Computed values

We ran DFT-PBEsol on a neutral Cs-site vacancy in Cs2LiYI6 (cesium lithium yttrium iodide) in Fm-3m (40-atom cell) (remark: doubtful: the moment doesn't fit the electron count, so bands are partly filled on this k-mesh) and found that its calculated widest gap near the Fermi level is 2.905 eV and its calculated gap between filled and empty levels is 0.000 eV. We ran r2SCAN+rVV10 on Sb substituting for Mo in wolframite-type nickel molybdate in P2/c (1 in 4) (remark: not the ground state) and found that its calculated widest gap near the Fermi level is 0.775 eV and its calculated gap between filled and empty levels is 0.000 eV. When undoped NiMoO4 (P2/c) is measured, the band gap is 1.7 eV (polycrystal, 295 K, optical reflectance edge). When C substituting for O in LiNbO3-type ZnSnO3 in R3c (1 in 24) is calculated with DFT-HSE06, the calculated widest gap near the Fermi level is 2.191 eV, the calculated gap between filled and empty levels is 2.191 eV, the net spin moment of the cell is 2 μB and the largest spin moment on one atom is 1.131 μB. Measurements on undoped ZnSnO3 (R3c) find a band gap of 3.4 eV. When nevskite (BiSe) in P-3m1 is calculated with r2SCANh, the calculated widest gap near the Fermi level is 0.302 eV and the calculated gap between filled and empty levels is 0.302 eV. When Pb substituting for Ga (site 2 of 2) in BaGa4O7 in Pmn21 (1 in 16) is calculated with evGW0@r2SCAN (remark: doubtful), the calculated widest gap near the Fermi level is 2.456 eV. We ran DFT-HSE06 on Rb2CrH5 (rubidium chromium hydride) in P4/mmm (remark: not the ground state) and found that its calculated widest gap near the Fermi level is 3.203 eV, its calculated gap between filled and empty levels is 3.203 eV and its largest spin moment on one atom is 2.409 μB. When a neutral Se-site vacancy in ordered Cd0.5Zn0.5Se0.5Te0.5 in R3m (28-atom cell) is calculated with DFT-r2SCAN, the calculated widest gap near the Fermi level is 1.016 eV and the calculated gap between filled and empty levels is 1.016 eV. We ran DFT-PBEsol on a neutral Y antisite on the Na site (site 2 of 2) in Na2YTlBr6 (sodium yttrium thallium bromide) in R3 (40-atom cell) and found that its calculated widest gap near the Fermi level is 3.393 eV and its calculated gap between filled and empty levels is 0.197 eV. When Br substituting for O in scheelite-type zirconium orthosilicate (1 in 16) is calculated with r2SCANh, the calculated widest gap near the Fermi level is 3.744 eV, the calculated gap between filled and empty levels is 0.855 eV, the net spin moment of the cell is 1 μB and the largest spin moment on one atom is 0.519 μB. Experiment gives undoped ZrSiO4 (phase not stated) a band gap of 6.5 eV. We ran DFT-r2SCAN on Y substituting for Cd in chalcopyrite cadmium silicon arsenide (1 in 8) (remark: doubtful: the moment doesn't fit the electron count, so bands are partly filled on this k-mesh) and found that its calculated widest gap near the Fermi level is 1.122 eV and its calculated gap between filled and empty levels is 0.000 eV. Measurements on undoped CdSiAs2 (chalcopyrite, I-42d) find a band gap of 1.55 eV (at Γ). When thallium(I) molybdate in C2 is calculated with r2SCAN+rVV10, the calculated widest gap near the Fermi level is 3.289 eV and the calculated gap between filled and empty levels is 3.289 eV. We ran DFT-HSE06 on a neutral As vacancy (4-fold site) in KMg2Cd2As3 in R-3m (32-atom cell) and found that its calculated widest gap near the Fermi level is 0.356 eV and its calculated gap between filled and empty levels is 0.000 eV. We ran DFT-r2SCAN on a neutral Ba-site vacancy (site 1 of 2) in NiBa3Sb2O9 in P-3m1 (30-atom cell) and found that its calculated widest gap near the Fermi level is 0.889 eV and its calculated gap between filled and empty levels is 0.000 eV. When As substituting for P (next to 4 In) in ordered In0.8Al0.2P0.8Sb0.2 in I-4m2 (1 in 12) is calculated with DFT-HSE06, the calculated widest gap near the Fermi level is 0.927 eV and the calculated gap between filled and empty levels is 0.927 eV. When MnAuO3 in P21/m is calculated with DFT-r2SCAN (remark: not the ground state), the calculated widest gap near the Fermi level is 0.476 eV and the calculated gap between filled and empty levels is 0.476 eV. We ran DFT-HSE06 on Sb substituting for Sn in ordered Si0.5Ge0.4Sn0.1 in C2 (16.7% Sb) (remark: doubtful: the k-mesh, or the interpolation on it, may be too coarse) and found that its calculated widest gap near the Fermi level is 0.796 eV. We ran DFT-HSE06 on Li substituting for Hg (site 4 of 4) in Hg4Cd3STe6 in Cm (25% Li) and found that its calculated widest gap near the Fermi level is 0.826 eV and its calculated gap between filled and empty levels is 0.000 eV. When In6Se5S in P3m1 is calculated with r2SCAN+D3(BJ), the calculated widest gap near the Fermi level is 0.852 eV and the calculated gap between filled and empty levels is 0.852 eV. We ran B1WC on Ba substituting for Sr in SrSnS2 in Cm (25% Ba) and found that its calculated widest gap near the Fermi level is 1.206 eV and its calculated gap between filled and empty levels is 1.206 eV. We ran DFT-r2SCAN on a neutral K-site vacancy in Cs-K-Cd-Sn compound CsKCdSn in Amm2 (32-atom cell) and found that its calculated widest gap near the Fermi level is 0.238 eV and its calculated gap between filled and empty levels is 0.000 eV. We ran DFT-HSE06 on Re substituting for Mg in magnesium metasilicate post-perovskite (16.7% Re) and found that its calculated widest gap near the Fermi level is 2.866 eV, its calculated gap between filled and empty levels is 2.216 eV, its net spin moment of the cell is 1 μB and its largest spin moment on one atom is 0.605 μB. Experiment gives undoped MgSiO3 (enstatite, Pbca) a band gap of 8.8 eV (300 K, normal-incidence specular reflectance). When Hg substituting for Sb (next to 3 Se and 3 Te) in Sb2Se2Te in R3m (1 in 14) is calculated with TASK, the calculated widest gap near the Fermi level is 0.670 eV and the calculated gap between filled and empty levels is 0.000 eV. When S substituting for O (site 3 of 4) in lithium yttrium tungstate in P2/c (6.25% S) is calculated with DD-r2SCANH, the calculated widest gap near the Fermi level is 4.378 eV and the calculated gap between filled and empty levels is 4.378 eV. When Rb2B2Se7 in P-1 is calculated with DFT-HSE06, the calculated widest gap near the Fermi level is 2.835 eV and the calculated gap between filled and empty levels is 2.835 eV.